crystal	space group	system	method	volume [Å³/atom]	experimental value
trigonal TiTaN	P3m1	-	PET-OMat-S (machine-learned potential)	13.0	-
rhombohedral Ca2N	R-3m	-	MACE-MPA-0 (machine-learned potential)	23.5	volume = 24.02 Å³/atom (298 K, diffraction)
Ir	-	+3% biaxial strain in the (001) plane	DFT (r2SCAN)	14.7	unstrained Ir (Fm-3m): volume = 14.15 Å³/atom (diffraction)
tetragonal AlBP2	P-4m2	at 15 GPa	PET-OMAD-S (machine-learned potential)	14.0	-
rutile SnO2	P42/mnm	+3% biaxial strain in the (001) plane	revPBE+D3(BJ)	13.3	unstrained SnO2 (P42/mnm): volume = 11.91 Å³/atom (diffraction)
hexagonal La2O3	-	-	DFT-LDA	15.6	La2O3 (Ia-3): volume = 18.62 Å³/atom (diffraction)
A15 Mo3Ga	-	-	BLYP	16.0	volume = 15.06 Å³/atom (30 K, diffraction)
CuPd3	Pm-3m	-	MEAM (force field)	13.8	-
Mg3Be	P63/mmc	-	DFT (PBEsol)	18.3	-
zinc-blende AlP	F-43m	-1% biaxial strain in the (001) plane	RPBE	21.1	-
rhombohedral RuMo	R-3m	-	DFT (PBEsol)	14.4	-
cubic C	Fd-3m	-	PBE+D2	5.7	volume = 5.67 Å³/atom (323 K, diffraction)
pyrite-type SiP2	Pa-3	-	DFT-LDA	15.2	volume = 15.28 Å³/atom (diffraction)
A15 Nb3Pb	-	-	DFT (PBEsol)	18.6	volume = 18.96 Å³/atom (diffraction)
CsCl-type RuSi	Pm-3m	+0.75% uniaxial strain along [110]	PET-OMAD-S (machine-learned potential)	12.3	-
AlB2-type MgB2	P6/mmm	-	DFT (PBE)	9.6	volume = 9.68 Å³/atom (diffraction)
InP	-	at 6 GPa	DFT-LDA	23.0	InP (F-43m) at ambient pressure: volume = 25.41 Å³/atom (diffraction)
2H-ZnS	-	-2% uniaxial strain along [0001]	DFT (PBEsol)	19.1	unstrained ZnS (P63mc): volume = 19.81 Å³/atom (diffraction)
IrCu	P-6m2	-	RPBE	13.9	-
cubic Ag3Pd	Pm-3m	-	DFT-LDA	15.6	-
tetragonal PbTiO3	-	+1.6% biaxial strain in the (001) plane	DFT (PBEsol)	12.6	unstrained PbTiO3 (P4mm): volume = 12.68 Å³/atom (298 K, diffraction)
SrCa3F8	Pm-3m	-	DFT-LDA	13.2	-
rhombohedral HfVN2	R3m	-	rVV10	13.2	-
rhombohedral Al4C3	R-3m	at 8 GPa	PET-OMat-S (machine-learned potential)	11.1	Al4C3 (R-3m) at ambient pressure: volume = 11.42 Å³/atom (diffraction)
cubic LuTl3	Pm-3m	-	DFT (PBEsol)	25.0	volume = 25.18 Å³/atom (diffraction)
Cu	-	at 3 GPa	DFT (PBE)	11.8	Cu (Fm-3m) at ambient pressure: volume = 11.83 Å³/atom (diffraction)
tetragonal HfZrC2	I41/amd	-	PET-MAD-S 1.6 (machine-learned potential)	12.8	-
brucite MgH2O2	P-3m1	-	PBE+D4	8.0	volume = 8.20 Å³/atom (diffraction)
rock-salt VC	-	-	DFT (PBEsol)	8.7	volume = 9.14 Å³/atom (diffraction)
tetragonal CaCdO2	P4/mmm	-	PET-OMAD-S (machine-learned potential)	13.2	-
rhombohedral KNbO3	-	+1% uniaxial strain along [0001]	PET-OMAD-S (machine-learned potential)	12.9	unstrained KNbO3 (P4mm): volume = 12.98 Å³/atom (diffraction)
cubic RhS2	Pa-3	-	DFT (PBE)	16.1	volume = 14.52 Å³/atom (diffraction)